formula; space group; system; experimental value; functional; result
Rb2KNaPt2C4; Cm; -; -; r²SCAN; "density ρ 4.626 g/cm3; average distance from each atom to its closest neighbor 2.107 angstrom; lattice constant a 13.70 angstrom; cell parameter along the b axis 5.179 angstrom; c lattice constant 8.967 angstrom; lattice angle β of the conventional cell 130.8 deg"
Zn3Pb2SiP6; C2; -; -; r²SCAN; "density ρ 5.173 g/cm3; average distance from each atom to its closest neighbor 2.358 angstrom; lattice constant a 12.46 angstrom; cell parameter along the b axis 5.632 angstrom; c lattice constant 7.923 angstrom; lattice angle β of the conventional cell 107.8 deg"
Ag₄TiTeS₃; Cm; -; -; HSE; "density ρ 5.338 g/cm3; average distance from each atom to its closest neighbor 2.450 angstrom; lattice constant a 8.824 angstrom; cell parameter along the b axis 8.594 angstrom; c lattice constant 7.194 angstrom; lattice angle β of the conventional cell 126.7 deg"
MgBe₃S₂Te₂; Amm2; -; -; r²SCAN; "density ρ 3.761 g/cm3; average distance from each atom to its closest neighbor 2.278 angstrom; lattice constant a 3.823 angstrom; cell parameter along the b axis 7.892 angstrom; c lattice constant 10.85 angstrom; average Be-site bond length (4 nearest neighbors) 2.328 angstrom"
HgPbZn₃S₃Te₂; Cm; -; -; HSE; "density ρ 5.913 g/cm3; average distance from each atom to its closest neighbor 2.492 angstrom; lattice constant a 13.47 angstrom; cell parameter along the b axis 4.218 angstrom; c lattice constant 10.68 angstrom; lattice angle β of the conventional cell 117.8 deg"
Ca₂Cd₂SiGe; Imma; -; -; r²SCAN; "density ρ 4.787 g/cm3; average distance from each atom to its closest neighbor 2.901 angstrom; lattice constant a 6.203 angstrom; cell parameter along the b axis 6.204 angstrom; c lattice constant 14.63 angstrom; mean interatomic distance between germanium and its 9 nearest neighbouring atoms 3.014 angstrom"
NaAgIn2Se3Te; P1; -; -; HSE; "density ρ 4.858 g/cm3; average distance from each atom to its closest neighbor 2.666 angstrom; lattice constant a 6.378 angstrom; cell parameter along the b axis 6.547 angstrom; c lattice constant 7.376 angstrom; mean interatomic distance between silver and its 4 nearest neighbouring atoms 2.747 angstrom"
YFeO3; R-3c; -; YFeO3 (perovskite, Pnma): density = 5.667 g/cm³ (from unit-cell volume); r²SCAN; "density ρ 5.623 g/cm3; average distance from each atom to its closest neighbor 2.041 angstrom; lattice constant a 5.504 angstrom; c lattice constant 13.02 angstrom; average Y-site bond length (12 nearest neighbors) 2.740 angstrom"
Hg₂Zn₂Se₃Te; Pm; -; -; r²SCAN; "density ρ 6.784 g/cm3; average distance from each atom to its closest neighbor 2.531 angstrom; lattice constant a 7.013 angstrom; cell parameter along the b axis 4.254 angstrom; c lattice constant 7.355 angstrom; lattice angle β of the conventional cell 90.00 deg"
MgZnTe2; Pmn21; -; -; r²SCAN; "density ρ 4.598 g/cm3; average distance from each atom to its closest neighbor 2.688 angstrom; lattice constant a 4.423 angstrom; cell parameter along the b axis 7.759 angstrom; c lattice constant 7.258 angstrom; mean interatomic distance between zinc and its 4 nearest neighbouring atoms 2.672 angstrom"
Ti₆IrBi; Pm-3; under biaxial strain of +0.5% in the (001) plane; -; r²SCAN; "density ρ 8.396 g/cm3; average distance from each atom to its closest neighbor 2.523 angstrom; shortest Ti–X distance (X in the first shell) 2.395 angstrom; longest Ti bond length in the first coordination shell 2.420 angstrom; εzz (z normal to the (001) plane) -0.379 %"
WPt₅Al₄; P4/mmm; -; -; r²SCAN; "density ρ 14.49 g/cm3; average distance from each atom to its closest neighbor 2.683 angstrom; lattice constant a 2.806 angstrom; c lattice constant 18.44 angstrom; average Pt-site bond length (8 nearest neighbors) 2.705 angstrom"
Ca2MgSbAs; Cmc21; -; -; r²SCAN; "density ρ 3.682 g/cm3; average distance from each atom to its closest neighbor 2.878 angstrom; lattice constant a 4.489 angstrom; cell parameter along the b axis 17.20 angstrom; c lattice constant 7.038 angstrom; average Sb-site bond length (6 nearest neighbors) 3.069 angstrom"
spinel calcium indium sulfide; -; -; density = 4.198 g/cm³ (spinel, X-ray density), a = 10.774 Å (diffraction); r²SCAN; "density ρ 3.803 g/cm3; average distance from each atom to its closest neighbor 2.654 angstrom; lattice constant a 11.16 angstrom; mean interatomic distance between sulfur and its 4 nearest neighbouring atoms 2.656 angstrom"
Ta2WSi6; C222; -; -; r²SCAN; "density ρ 9.386 g/cm3; average distance from each atom to its closest neighbor 2.548 angstrom; lattice constant a 4.705 angstrom; cell parameter along the b axis 8.230 angstrom; c lattice constant 6.527 angstrom; average Ta-site bond length (10 nearest neighbors) 2.675 angstrom"
Nb₃Pd; Pm-3n; -; -; r²SCAN; "density ρ 9.246 g/cm3; average distance from each atom to its closest neighbor 2.662 angstrom; lattice constant a 5.172 angstrom; mean interatomic distance between palladium and its 12 nearest neighbouring atoms 2.891 angstrom"